Computed values

## vysotskite (PdS)
revPBE results
average volume per atom: 18 Å3/atom
lab value: volume = 17.08 Å³/atom (diffraction)